First-principles data

compound	space group	case	functional	remark	cell volume per atom [Å3/atom]	experiment
Zn2Ta3O8	C2/m	-	r²SCAN	-	12	-
Ag2CuAl2	C2/m	-	r²SCAN	-	15	-
alpha-quartz SiO2	P3221	-	rev-vdW-DF2	-	12	volume 12.55 Å³/atom (diffraction)
monoclinic ordered Ga0.125Al0.875P0.25As0.75	Pm, no. 6	-	PET-OMAD-S (machine-learned potential)	-	22	-
trigonal VPt2S2Se4	P-3m1, no. 164	magnetic moments reversed on every other (10-10) plane	rev-vdW-DF2	-	20	-
tetragonal Fe7Pd9	I4/mmm, no. 139	-	HISS	not the ground state	15	-
tetragonal Fe2PtNi3	P4/mmm, no. 123	(001)-plane biaxial strain: -1.6%	GGA-PBEsol	-	11	-
tetragonal Ca5Pb4Al	P4/mmm, no. 123	-	r2SCAN-L	-	29	-
tetragonal TiGeO4	I-4m2, no. 119	-	MACE-MPA-0 (machine-learned potential)	-	11	-
orthorhombic Cu2Ga3Sn	Cmmm, no. 65	-	GGA-PBEsol	-	16	-
tetragonal NbFe2Ni5	I4/mmm, no. 139	-	PET-OMat-S (machine-learned potential)	-	12	-
tetragonal AgInGa5	P4/mmm, no. 123	(110)-plane biaxial strain: +1.2%	GGA-PBEsol	-	20	-
C10H4Br2N4S4	P21/c	at 4 GPa	r2SCAN+D4	-	13	C10H4Br2N4S4 (P21/c) at ambient pressure: volume 15.41 Å³/atom (296 K, diffraction)
orthorhombic Co5B2	Cmmm, no. 65	-	GGA-PBEsol	-	9	-
rhombohedral K3Ag3SbAs	R3m, no. 160	at 4.5 GPa	rVV10	-	26	-
cubic LaNiO3	Pm-3m, no. 221	-	r²SCAN	-	11	LaNiO3 (R-3c): volume 11.30 Å³/atom (diffraction)
trigonal ordered CuCNSe0.5S0.5	P3m1, no. 156	-	SevenNet-l3i5 (machine-learned potential)	-	19	-
monoclinic Cd2Nb2O7 (cadmium pyroniobate)	C2/m, no. 12	-	GGA-PBEsol	-	15	Cd2Nb2O7 (Fd-3m): volume 12.67 Å³/atom (diffraction)
BaSbO3	C2/m	-	LDA	-	15	-
tetragonal ordered Mg0.4Hg0.2Zn0.4Te	I-4m2, no. 119	-	r²SCAN	-	32	-
tetragonal CuAgCrO4	I-4, no. 82	-	GGA-PBEsol	-	14	-
wolframite-type GaTaO4	P2/c	-2% biaxial strain in the (010) plane	HSE06	-	10	-
hexagonal MnRhP	P-62m, no. 189	-	SevenNet-l3i5 (machine-learned potential)	-	13	-
BaMgZn2	R3m	-	GGA-PBEsol	-	26	-
Cd4Bi2O	I4/mmm	-	GGA-PBEsol	-	23	-
rhombohedral Pb5Sn2Se2Te5	R3m, no. 160	at 2 GPa	GGA-PBEsol	-	30	-
orthorhombic LuSiNO2	Imma, no. 74	-	MACE-MPA-0 (machine-learned potential)	-	10	-
8H-silicon carbide	-	(11-20)-plane biaxial strain: -1.6%	HSE06	-	10	unstrained SiC (8-layer polytype, P63mc): volume 10.34 Å³/atom (diffraction)
Zn2HgSSe2	Cmc21	-	GGA-PBEsol	-	23	-
monoclinic Ti2WAl2	C2/m, no. 12	(001)-plane biaxial strain: +1.2%	GGA-PBEsol	-	16	-
MgCu2ZnO4	Pmm2	Pmm2 order with 33% unlike pairs	r²SCAN	-	11	-
triclinic C10H24Cu2N4O8	P-1, no. 2	-	LDA	not the ground state; doubtful	8	volume 8.57 Å³/atom (123 K, diffraction)